Computed values

HSE06@PBE predicts that Se substituting for F in BaCaF2Cl2 (P4mm) (1 in 8) has a calculated largest energy gap near the Fermi level of 2.897 eV, a calculated energy gap between occupied and unoccupied states of 1.670 eV, a net spin magnetization integrated over the cell of 1 μ_B and a maximum site-projected spin moment of 0.309 μ_B.
HSE06@PBE predicts that MgZn3O4 (Amm2) has a calculated largest energy gap near the Fermi level of 2.986 eV and a calculated energy gap between occupied and unoccupied states of 2.986 eV. In the lab, MgZn3O4 (alloy, P63mc) shows a band gap of 3.83 eV (film, optical absorption).
PBE gives a substitutional Ge impurity at the Si site (GeSi) (site 1 of 2) in tetragonal ordered Hf$_{0.5}$Zr$_{0.5}$SiO$_{4}$ (I-4m2) (1 of 6 replaced) a calculated largest energy gap near the Fermi level of 4.632 eV and a calculated energy gap between occupied and unoccupied states of 4.632 eV.
PBEsol gives neutral Y on the Nb site (YNb) (site 1 of 2) in monoclinic LaYNb$_{2}$O$_{8}$ (C2) (supercell of 24 atoms) a calculated largest energy gap near the Fermi level of 3.749 eV and a calculated energy gap between occupied and unoccupied states of 0.000 eV.